r2SCAN+D3(BJ) predicts that BiSbSeTe2 [R3m] has an atomic volume of 31.9 Å³ per atom. PET-OMat-S+D3(BJ) (machine-learned potential) predicts that ScInN2 [R-3m] (+1.6% biaxial strain in the (0001) plane) has an atomic volume of 12.2 Å³ per atom. PBEsol gives TiMn2NbO8 [Cmmm] (remark: not the ground state) an atomic volume of 10.1 Å³ per atom. SevenNet-l3i5 (machine-learned potential) predicts that CoNi2RuSi4 [Pm] (at 6 GPa) has an atomic volume of 12.2 Å³ per atom. r2SCAN+D3(BJ) gives InGaAl2P4 [P3m1] an atomic volume of 21.4 Å³ per atom. PBEsol predicts that YRu3Si2 [P6/mmm] (-1% biaxial strain in the (11-20) plane) has an atomic volume of 15.6 Å³ per atom. PBEsol predicts that orthorhombic barium dichloride (+1.5% biaxial strain in the (100) plane) has an atomic volume of 28.9 Å³ per atom. As measured, unstrained BaCl2 (Pnma) has a volume of 29.24 Å³/atom (diffraction). r2SCAN+rVV10 predicts that YBaPI2 [P-6m2] (at 6 GPa) has an atomic volume of 36.9 Å³ per atom. SevenNet-l3i5 (machine-learned potential) gives Ca3TiCAs2 [P-6m2] (at 2 GPa) (remark: not the ground state) an atomic volume of 22.2 Å³ per atom. MACE-MPA-0 (machine-learned potential) predicts that Ag3Sb [Pmm2] has an atomic volume of 20.2 Å³ per atom. Measurements on it find a volume of 18.93 Å³/atom (diffraction). r2SCAN predicts that ZrWTi2C4 [R-3m] (+1.5% biaxial strain in the (0001) plane) has an atomic volume of 11.1 Å³ per atom. PBE+D4 predicts that In2SSe2 [P3m1] (at 6 GPa) has an atomic volume of 22.1 Å³ per atom.